Computed values

1. L12 TaRh3: revPBE E_f -0.60 eV atom⁻¹
2. cubic Laves phase NbCr2: revPBE bulk modulus B_0 220 GPa; vs experiment: bulk modulus = 229.4 GPa (experiment quoted from Chu et al. 1995)
3. tetragonal Mn2B (I4/mcm): r2SCAN a-axis lattice constant 5.102 Å, c 4.235 Å; vs experiment: a = 5.149, c = 4.209 Å (tetragonal)
4. rhombohedral cesium germanium trichloride: PBE volume 33.9 Å³/atom
5. monoclinic chromium(III) chloride, using the Hubbard-U-corrected r2SCAN-rVV10 structure: LC-ωPBE theoretical electronic band gap 9.33 eV; vs experiment: optical gap = 3.1 eV (monoclinic layered, optical transmission)
6. NaInTe2 (I4/mcm): PBEsol volume 30.1 Å³/atom; vs experiment: volume = 31.53 Å³/atom (diffraction)
7. MnP-type iridium monosilicide: optB88-vdW magnetization M 0.00 μB per atom
8. rock-salt calcium sulfide (Fm-3m): PBEsol E_f -2.21 eV atom⁻¹; vs experiment: formation enthalpy = -482 kJ/mol (cubic)